DFT results

* ZrSnPtS₆ (space group P3m1), +0.5% biaxial strain in the (0001) plane: r2SCAN+D3(BJ) directionally averaged hole effective mass (harmonic mean) 1.448 mₑ, strain energy 0.595 meV per atom, mean in-plane stress σ∥ (positive = tensile) 0.932 GPa
* Ba₂TlNbO₆ (space group C2/m): DFT-r2SCAN ΔEf -2.7 eV per atom
* In₂Ga₃P₅ (space group Cm), +1.2% uniaxial strain along [010]: DFT-HSE06 theoretical lowest direct bandgap 2.014 eV, strain energy 1.137 meV per atom, uniaxial stress (tension positive) 1.450 GPa; vs measured: Ga0.6In0.4P (alloy, F-43m): optical gap = 1.85 eV (continuous film 3-3.5 nm thick on GaP(111), made by In ion implantation and annealing, optical absorption edge extrapolation)
* Cu₂HgGeTe₄ (space group Aem2): MS-PBEl (remark: doubtful: it includes the strain energy of another functional's geometry) ΔE relative to the I4̄2m configuration 51.72 meV per atom
* B2 CaO: SevenNet-0 (machine-learned potential) ΔEf -2.5 eV per atom; vs measured: CaO (Fm-3m): formation enthalpy = -635 kJ/mol (298 K, Kubaschewski thermochemical tables)
* La₄Ni₆Au₂SiGe₇ (space group I4̄2m), -1% biaxial strain in the (001) plane: DFT-PBEsol atomic volume 17 A^3/atom
* FrKNaSb (space group P3̄m1): r2SCAN+D3(BJ)+SOC theoretical energy gap 0.6 eV
* Te (space group P3₁21), -1.2% uniaxial strain along [0001]: PBEsol+D3 (remark: doubtful: it relaxed to a cell whose proportions differ from the given one's by over 8%) strain energy 0.821 meV per atom, uniaxial stress (tension positive) -0.723 GPa
* NbTa4Mo (space group C2/m): MACE-MPA-0 (machine-learned potential) lowest optical phonon frequency at Γ (imaginary shown as negative) 110.6 cm⁻¹
* SrMgGa4 (space group P6/mmm): SCAN+rVV10 ΔEf -0.4 eV per atom
* TaWS₄ (space group P6̄m2): rev-vdW-DF2 atomic volume 19 A^3/atom
* SrTa2O6 (space group C2/m), +1.5% biaxial strain in the (100) plane: DFT-HSE06 atomic volume 15 A^3/atom; vs measured: unstrained SrTa2O6 (Pnma): volume = 13.12 Å³/atom (diffraction)
* antiperovskite Y₃TlC: DFT-PBEsol polycrystalline longitudinal elastic wave velocity vl 5.014 km/s, polycrystalline transverse sound velocity 3.132 km/s, Debye temperature from elastic wave velocities 361.9 K
* C₁₈H₄Cl₄N₄S₄ (space group P1̄): DD-r2SCANH (remark: doubtful: the k-mesh, or the interpolation on it, may be too coarse) theoretical energy gap 2.5 eV
* Ga₄C₃ (space group R3̄m): DFT-PBEsol theoretical lowest direct bandgap 1.204 eV
* chalcopyrite ZnSnP₂ (space group I4̄2d), +2% biaxial strain in the (110) plane: DFT-PBEsol strain energy 8.025 meV per atom, mean in-plane stress σ∥ (positive = tensile) 2.920 GPa
* FePbGe (space group P4/mbm): DFT-PBEsol theoretical energy gap 0.0 eV
* C₆H₁₆Cu₂N₂O₁₂ (space group P1̄): rVV10 atomic volume 9 A^3/atom; vs measured: volume = 9.22 Å³/atom (293 K, diffraction)
* CrMn₂Fe (space group Fm3̄m): WC (remark: doubtful: it includes the strain energy of another functional's geometry) ΔEf 0.1 eV per atom
* paramontroseite VO₂, +2% uniaxial strain along [001]: PET-OMat-S (machine-learned potential) (remark: doubtful: it relaxed to a cell whose proportions differ from the given one's by over 8%) atomic volume 11 A^3/atom; vs measured: unstrained VO2 (Pnma): volume = 11.21 Å³/atom (diffraction)
* IrGa (space group Pnma): DFT-HSE06 average DOS within approximately ±0.2 eV of the Fermi level 0.320 states/eV per atom
* NbCoSi (space group Imma): MACE-MPA-0 (machine-learned potential) shear modulus (VRH average) 131.1 GPa, VRH Young's modulus 338.5 GPa, ν (Hill average) 0.291, polycrystalline longitudinal elastic wave velocity vl 7.626 km/s, polycrystalline transverse sound velocity 4.140 km/s, Debye temperature from elastic wave velocities 584.5 K
* TiW₆Al (space group R3̄m): DFT-HSE06 (remark: without LO-TO splitting) ω_max(Γ) 320 cm⁻¹
* FeCoPtNi (space group P2/m), -1% biaxial strain in the (100) plane: DFT-PBEsol longest Co–neighbour distance in the first coordination sphere 2.607 Å, out-of-plane strain normal to (100) 0.657 %
* orthorhombic CaTiO3 (space group Pnma): DFT-PBEsol theoretical lowest direct bandgap 2.401 eV; vs measured: smallest direct gap = 3.5 eV (orthorhombic perovskite, Gamma-Gamma, approximate)
* Rh₂RuAl₄ (space group R3m): DFT-PBEsol theoretical energy gap 0.0 eV
* MgAu₂SiTe₄ (space group I4̄2m): DFT-PBEsol atomic volume 30 A^3/atom
* In6NP4As (space group P3m1): GFN1-xTB (tight binding) lowest optical phonon frequency at Γ (imaginary shown as negative) 22.43 cm⁻¹
* Ti2ZrC (space group P63/mmc): PET-OMat-S (machine-learned potential) ΔEf -0.5 eV per atom
* CdV₂Se₄ (space group C2/m): TM (remark: doubtful: it includes the strain energy of another functional's geometry) ΔEf -0.7 eV per atom
* Cu6AlSn (space group P-6m2): HISS average DOS within approximately ±0.2 eV of the Fermi level 0.218 states/eV per atom
* CaNiSi₂ (space group Cmcm): DFT-PBEsol average DOS within approximately ±0.2 eV of the Fermi level 0.408 states/eV per atom, shear modulus (VRH average) 56.51 GPa, VRH Young's modulus 143.3 GPa, ν (Hill average) 0.268, polycrystalline longitudinal elastic wave velocity vl 6.738 km/s, polycrystalline transverse sound velocity 3.793 km/s